Ba$_{2}$Mn$_{2}$Sb$_{2}$O (P6$_{3}$/mmc, hexagonal) was studied in r2SCAN+rVV10, where its mean atomic volume equals 27 Å³/atom. As measured, it has a volume of 27.50 Å³/atom (diffraction).
Within r2SCAN+rVV10, Nb$_{3}$SBr$_{6}$Cl (P3m1, trigonal) is found to have a bulk modulus of 34 GPa.
Ba$_{8}$Sb$_{10}$O$_{27}$ (R-3, rhombohedral) was studied in r2SCAN meta-GGA, where its heat of formation equals -2.0 eV per atom.
Hf9W4As (P63/mmc) was studied in r2SCAN meta-GGA, where its density equals 14.17 g/cc, its formation energy with respect to competing phases equals -3 meV/atom, its energy of cohesion equals 6.85 eV per atom and its density of states at the Fermi level equals 0.55 per eV per atom.
Sr$_{2}$Ta$_{2}$O$_{7}$ (Fd-3m, cubic) was studied in Boltzmann equation in the hybrid HSE06, where its proportion of lattice thermal conductivity due to interband phonon tunnelling at room temperature (Boltzmann transport, HSE06) equals 13.03 %, its ratio of largest to smallest principal lattice thermal conductivity at room temperature from the phonon Boltzmann equation at the HSE06 level equals 1.00, its lattice thermal conductivity along the least conductive direction at room temperature (BTE, HSE06) equals 4.74 W/(m·K), its avg. phonon linewidth/frequency (300 K, BTE, HSE06) equals 2.63 % and its directionally averaged HSE06 κ$_{L}$ at room temperature equals 4.74 W/(m·K).
Ag$_{2}$HgSiTe$_{3}$Se (Cm, monoclinic) was studied in r2SCAN+rVV10, where its density equals 6.42 g/cc, its formation energy with respect to competing phases equals 45 meV/atom and its energy of cohesion equals 2.91 eV per atom.
Within r2SCAN meta-GGA, Ce$_{2}$Pt$_{6}$Al (P-3m1, trigonal) is found to have a heat of formation of -1.1 eV per atom.
Within r2SCAN meta-GGA, the ReGe$_{2}$(40-1) surface (C2/m, monoclinic) is found to have a specific surface energy of 1.6 J/m^2.
Li2CoSiO4 (Pna21) was studied in HSE06, on the structure from r2SCAN+U, of the electrons alone, at long wavelengths, where its birefringence Δn equals 0.038 and its optical refractive index equals 1.693.
Within HSE06 hybrid DFT, Bi$_{4}$O$_{4}$Se$_{3}$ (Cm, monoclinic) is found to have a calculated direct gap E$_{g}$^dir of 1.60 eV and a calculated E$_{g}$^SOC of 0.74 eV.
Ba3OTe2 (P4/nmm) (wavelength: 248, thickness: 2000, diameter: 80, bias: 5, gap: HSE06, bands: semilocal) was studied in HSE06, with r2SCAN's spin-orbit correction, where its calculated bandgap of the photodiode absorber equals 1.21 eV.
CdBe$_{2}$Se$_{3}$ (Fdd2, orthorhombic) was studied in Boltzmann equation in r2SCAN+rVV10, where its relative coherence contribution to the lattice thermal conductivity at room temperature (BTE, r2SCAN) equals 3.43 %, its r2SCAN Boltzmann-transport lattice thermal conductivity anisotropy (highest/lowest direction) at room temperature equals 1.04, its r2SCAN BTE phonon thermal conductivity κ$_{ph}$ in the direction of poorest heat conduction at room temperature equals 6.60 W/(m·K), its mean relative phonon linewidth at room temperature (BTE, r2SCAN) equals 0.85 % and its average lattice thermal conductivity at room temperature from the Boltzmann transport equation with r2SCAN equals 6.69 W/(m·K).
Within strained cells' levels (r2SCAN, without spin-orbit coupling), BaSnS$_{2}$ (P2$_{1}$/c, monoclinic) is found to have a deformation potential constant E$_{1}$ for electrons of 3.3 eV.
ZnAlSbTe (Pmm2) was studied in HSE06 hybrid DFT, where its calculated energy band gap equals 1.3 eV.
Zr2TaC2 (C2/c) was studied in r2SCAN meta-GGA, where its G equals 130 GPa and its elastic modulus (E) equals 317 GPa.
Zn4Se3S (R3m) was studied in derived from AMSET without the carriers' screening of phonons (r2SCAN's bands fitted to HSE06's, with spin-orbit coupling), and from the phonons' Boltzmann equation (r2SCAN+rVV10), where its maximum n-type thermoelectric figure of merit at room temperature using the computed κ$_{L}$ equals 0.005.